DFT results

- NiSe2 (space group C2/m), +3.6% biaxial strain in the (001) plane, other dimensions held: PBEsol electronic density of states near the Fermi level (within about 0.2 eV) 0.560 states/eV per atom, E_strain 30.24 meV per atom, ⟨σ∥⟩ (tension positive) 7.102 GPa
- Ga7AlTeSe7 (space group P3m1), under uniaxial strain of +1% in the [1-100] direction: r2SCAN+D3(BJ) mean atomic volume 25.4 Å³/atom
- Sc2Ag2Cu2MgIn (space group P-4m2): PBEsol (remark: without LO-TO splitting) highest phonon wavenumber at q = 0 (without LO–TO splitting) 269 cm⁻¹
- Ti3Co3Cu4 (space group P3m1): r²SCAN (remark: doubtful: it includes the strain energy of another functional's geometry) formation energy from the elements 0.16 eV per atom
- Mg6Se5S (space group P-62m): MACE-MPA-0 (machine-learned potential) polycrystalline shear modulus in the Voigt-Reuss-Hill approximation 32.72 GPa, VRH Young's modulus 83.56 GPa, C11 108.5 GPa, C12 43.94 GPa, C13 27.84 GPa, C33 147.5 GPa
- NbMnFeGa (space group P-43m): PBEsol mean atomic volume 12.7 Å³/atom
- CaNb2O6 (space group Pbcn): r²SCAN mean atomic volume 12.6 Å³/atom [experiment: volume 12.41 Å³/atom (diffraction)]
- AgCO3 (space group R-3c): r²SCAN electronic density of states near the Fermi level (within about 0.2 eV) 0.499 states/eV per atom
- Ga3AlSe2S2 (space group P3m1), uniaxial [1-100] strain of +2.4%, laterally clamped: HSEsol calculated Eg (direct) 2.181 eV
- Mo5Al2C2N (space group R-3m): PBEsol electronic density of states near the Fermi level (within about 0.2 eV) 0.742 states/eV per atom
- MgCoPt2B (space group P4/mmm): PBEsol+DMFT calculated energy band gap 0.00 eV
- Na3TeF (space group Pm-3m), ε_biax = +1.5% in the (001) plane, all other strains zero: HSE06 nearest-neighbor distance averaged over all atoms 2.559 Å, minimum first-shell distance around Na 2.345 Å, largest Na–ligand distance in the first coordination shell 2.381 Å